Simulation summary

Si-XII, (11$\bar{2}$0) facet, H-capped slab of thickness 7.1 Å | LAK | ionization energy 5.12 eV
rhombohedral Li$_{4}$PCl (space group No. 166), (11$\bar{2}$0) facet, 10.5 Å thin film | DFT (PBEsol) | ionization energy 4.04 eV
monoclinic HfO$_{2}$, (001) facet, 5.3 Å thin film | r2SCAN meta-GGA | ionization energy 7.42 eV
BiSbSTe2 (space group R3m), sheet, 1 layer | PBE+D3(BJ) (remark: doubtful) | ionization energy 4.88 eV
orthorhombic PdSeS (space group No. 29), (010) facet, 5.9 Å thin film | rev-vdW-DF2 | ionization energy 5.39 eV
rhombohedral GaScO$_{3}$ (space group No. 161), (11$\bar{2}$0) facet, 5.2 Å thin film | r2SCAN meta-GGA | ionization energy 6.85 eV
monoclinic RbCs$_{4}$F$_{5}$ (space group No. 12), (010) facet, 8.5 Å thin film | DFT (PBE) | ionization energy 5.15 eV
ScN, thin (001)-oriented layer, about 11 Å thick, with aluminum in place of the outermost scandium | WC | ionization energy 5.39 eV
Y3Sc2InN6, (010) film, about 7 Å thick ({110} on the underlying tetragonal axes), with La for the outermost Y | DFT (PBE) | ionization energy 2.02 eV
monoclinic TiHfO$_{4}$ (space group No. 11), (010) facet, 7.7 Å thin film | DFT (PBEsol) | ionization energy 7.47 eV
rhombohedral MoSeTe (space group No. 160), 2D sheet, number of layers: 3 | r2SCAN meta-GGA (remark: doubtful) | ionization energy 5.67 eV
monoclinic SnGeSSe$_{3}$ (space group No. 6), 2D sheet, number of layers: 2 | SCAN (remark: doubtful) | ionization energy 5.89 eV
CdCl$_{2}$, neutral V$_{\mathrm{Cl}}$ defect in a sheet, biaxial strain ε$_{∥}$ = +0.8%, cell size 36 atoms | DFT (PBEsol) (remark: doubtful) | ionization energy 5.12 eV
rhombohedral HfSiC$_{2}$ (space group No. 160), (11$\bar{2}$0) facet, 9.8 Å thin film | DFT-LDA | ionization energy 4.04 eV
orthorhombic SiGe (space group No. 51), (100) facet, H-capped slab of thickness 15.8 Å | TPSS | ionization energy 4.52 eV
CdMgS2 (space group P3m1), (11-20) surface, 8.2 Å film | SCAN | ionization energy 6.66 eV
monoclinic Ga$_{2}$O$_{3}$, (001) facet, 11.4 Å thin film | DFT-LDA | ionization energy 7.14 eV
orthorhombic GeSiO$_{4}$ (space group No. 65), (100) facet, 15.3 Å thin film | rSCAN | ionization energy 8.43 eV
rhombohedral AlBN$_{2}$ (space group No. 160), (11$\bar{2}$0) facet, 4.3 Å thin film | HSE06@PBE | ionization energy 5.74 eV
InAlSb2 (space group P3m1), (11-20) surface, 8.9 Å film | HSE06@PBE | ionization energy 5.16 eV
monoclinic Ge$_{2}$SSe (space group No. 11), 2D sheet, layer count 1 | DFT-LDA | ionization energy 4.45 eV; vs measured: Ge2SSe (alloy, Pnma): ionisation energy = 5.6 eV (XPS)
rhombohedral Al$_{2}$GaIn$_{2}$As$_{5}$ (space group No. 160), (11$\bar{2}$0) facet, 8.3 Å thin film | DFT (PBEsol) | ionization energy 5.14 eV
trigonal TiHgN$_{2}$ (space group No. 156), (11$\bar{2}$0) facet, 6.9 Å thin film | HSE06 hybrid DFT | ionization energy 5.15 eV
monoclinic SiGeN$_{2}$O (space group No. 4), (100) facet, 4.8 Å thin film | DFT-LDA | ionization energy 7.14 eV